formula  symmetry  case  method  remark  result  experiment
antiperovskite Co₃InN  -  on the lattice of Co3PdN  PBEsol+SOC  -  density of states within about 0.2 eV of the Fermi energy 0.678 states/eV per atom; largest single-site spin moment (m_max) 0.844 Bohr magnetons; largest magnitude of the atomic orbital moment μ_L 0.039 Bohr magnetons  -
Ru₂CuAl  P4mm  -  HSE06  -  density of states within about 0.2 eV of the Fermi energy 0.309 states/eV per atom; average Fermi velocity 2.981 10⁵ m/s  -
Rb₂SnCd₂Te₄  C2/m  on the lattice of Rb2SnZn2Te4  PET-OMAD-S (machine-learned potential)  without LO-TO splitting  highest Γ-point phonon frequency 169 cm⁻¹  -
NiPtH₆  R3̄  -  HSE06  -  calculated band gap 0.0 eV  -
Ga4N3P  Pm  -  PBEsol  -  volume per atom 13 Å³ per atom  -
Sr3V2O8  R-3m  -  HSE06  -  calculated band gap 5.4 eV  band gap 3.45 eV (powder, 295 K, UV-visible diffuse reflectance)
NiAs-type BeTe  P63/mmc  -  r2SCAN+D3(BJ)  -  volume per atom 19 Å³ per atom  -
YZrP₂  C2/m  -  PET-MAD-S 1.6 (machine-learned potential)  -  volume per atom 21 Å³ per atom  -
MgS  R3m  -  AM05  -  volume per atom 23 Å³ per atom  MgS (Fm-3m): volume 17.61 Å³/atom (diffraction)
Cu₃Si  P6₃/mmc  -  r2SCAN  -  density of states within about 0.2 eV of the Fermi energy 0.256 states/eV per atom  -
InGe₂NbO₈  I4̄m2  -  r2SCAN  -  m_e* 1.56 mₑ  -
RbNaMgO₂  C2/c  +1.5% biaxial strain in the (001) plane  r2SCAN  -  softest optical mode frequency at q = 0 (negative if unstable) 57.24 cm⁻¹; mean clamped-ion dielectric constant 2.829; zero-frequency electronic refractive index (directional average) 1.682  -
YAgTeSe  Cmm2  -  PBEsol  doubtful  mean clamped-ion dielectric constant 11.24; zero-frequency electronic refractive index (directional average) 3.353  -
LiFeZr₂O₆  R3  -  MACE-MPA-0 (machine-learned potential)  -  B_0 128 GPa  -
TaPtPd₄  P2/m  -  r2SCAN+rVV10  -  volume per atom 15 Å³ per atom  -
VP2  C2/m  -  LDA  -  density of states within about 0.2 eV of the Fermi energy 0.166 states/eV per atom  -
YNiB₂  Amm2  +2.25% uniaxial strain along [100]  HSEsol  -  volume per atom 13 Å³ per atom  -
Zr₂VC  P6̄m2  -  HISS  -  density of states within about 0.2 eV of the Fermi energy 0.593 states/eV per atom  -
TaNbW₆  P4/mmm  -  MACE-MPA-0 (machine-learned potential)  -  B_0 348 GPa  -
Cd₅S₄Se  R3m  -  HSE06  -  volume per atom 26 Å³ per atom  -
NaScCdH₆  P6̄  -  MGGAC  -  hole effective mass m_h* harmonically averaged over directions 1.745 mₑ  -
TaIr₇  Fm3̄m  -  r2SCAN  -  density of states within about 0.2 eV of the Fermi energy 0.758 states/eV per atom  -
Cu₂IrHg  P4/mmm  -  PBEsol  -  heat of formation 0.2 eV atom⁻¹  -
MgTiF₆  Fm3̄m  on the lattice of MgHfF6  r2SCAN0  -  calculated band gap 7.8 eV  -
Sr₂Co₃Ge  R3̄m  -  r2SCAN  doubtful: it relaxed to a cell whose proportions differ from the given one's by over 8%  S-wave velocity of the polycrystalline material 1.859 km s⁻¹; Debye temperature from elastic wave velocities 232.9 K  -
La2PtSe  R-3m  -  MACE-MPA-0 (machine-learned potential)  -  heat of formation -1.6 eV atom⁻¹  -
Nb₃V₂CN₄  P3m1  -  HLE17  -  density of states within about 0.2 eV of the Fermi energy 0.397 states/eV per atom  -
Ag₄TiTe₄  I4̄2m  -  PBEsol  -  m_e* 0.99 mₑ  -
SrPt₃P  P4mm  -  r2SCAN  -  calculated band gap 0.0 eV  SrPt3P (P4/nmm): band gap 0 eV (a metal, no gap)
Zr₂SiAsTe₂  P4̄m2  -  HSE06+D3(BJ)  -  softest optical mode frequency at q = 0 (negative if unstable) 80.76 cm⁻¹  -
CaSb2SnO6  R3  -  LDA  -  calculated band gap 3.1 eV  -
RbK₂H₂F  I4/mmm  +1.5% biaxial strain in the (001) plane, other dimensions held  r2SCAN  without LO-TO splitting  highest Γ-point phonon frequency 759 cm⁻¹  -